Calculated properties

At the r²SCAN level, ZrNaRbF₆ (P312) (remark: without LO-TO splitting) shows a top zone-centre optical mode of 569 cm-1.
According to PET-OMAD-S (machine-learned potential), Sn₂Be₂PAs₃ (C2) ((001)-plane biaxial strain: +1.5%) (remark: without LO-TO splitting) has a top zone-centre optical mode of 539 cm-1.
At the HSE06 level, TiZn2Sn (P4/mmm) (remark: without LO-TO splitting) shows a top zone-centre optical mode of 260 cm-1.
According to GGA-PBEsol, InP (P-6m2) (remark: without LO-TO splitting) has a top zone-centre optical mode of 196 cm-1. Experimentally, InP (zinc blende, F-43m) has a highest zone-centre phonon of 302 cm⁻¹ (confocal micro-Raman).
According to GGA-PBEsol, BiLiS₂ (R3̄m) ((0001)-plane biaxial strain: -0.75%) (remark: without LO-TO splitting) has a top zone-centre optical mode of 272 cm-1.
At the PET-OMat-S (machine-learned potential) level, SnZnNa₂STe₃ (Cm) (remark: without LO-TO splitting) shows a top zone-centre optical mode of 284 cm-1.
According to SevenNet-l3i5 (machine-learned potential), zircon-type hafnium(IV) silicate (remark: without LO-TO splitting) has a top zone-centre optical mode of 966 cm-1. In the lab, HfSiO4 (I41/amd) shows a highest zone-centre phonon of 1022 cm⁻¹ (powder, Raman spectroscopy).
According to r²SCAN, Cd₃S₂Se (Immm) (remark: without LO-TO splitting) has a top zone-centre optical mode of 242 cm-1.